We ran r2SCAN on zinc-blende AlP (F-43m) (+1.5% biaxial strain in the (111) plane) and found that its volume is 21.0 Å^3/atom.

We ran PBEsol on N2 O1 Zr2 (C2/m, #12) and found that its volume is 14.4 Å^3/atom.

When Cu1 Mo1 Ti1 Zr1 (F-43m, #216) is calculated with EAM (force field), the volume is 16.7 Å^3/atom.

When Ge2 Ni2 Ti1 Zr1 (R3m, #160) is calculated with PET-OMat-S (machine-learned potential), the volume is 16.1 Å^3/atom.

We ran LDA on c-titanium disulfide (-1.5% biaxial strain in the (110) plane) and found that its volume is 17.5 Å^3/atom. Measurements on unstrained TiS2 (C2/m) find a volume of 39.12 Å³/atom (diffraction).

When Nb5 S6 Ta1 (P-31m, #162) (+2% biaxial strain in the (0001) plane) is calculated with r2SCAN, the volume is 15.9 Å^3/atom.

When Mn2InC2 (Cmmm) is calculated with PET-OMat-S (machine-learned potential) (remark: not the ground state), the volume is 11.4 Å^3/atom.

When Br4 Cl2 In1 Rb1 Sn1 (C2, #5) (-0.8% biaxial strain in the (001) plane) is calculated with PBEsol, the volume is 36.3 Å^3/atom.